compound	symmetry	system	experimental value	method	calculated band-gap energy [eV]
Mo3W2Nb4	P-3m1, trigonal	-	-	BEEF-vdW	0.00
Al5PAs4	Imm2	-	-	DFT-r2SCAN	1.76
SmKSe2	R-3m, rhombohedral	at the lattice parameters of KSmTe2	-	DFT-PBEsol	0.00
monoclinic Y2O3	C2/m	-	Y2O3 (bixbyite, Ia-3): band gap = 5.5 eV	GLLB-SC	7.42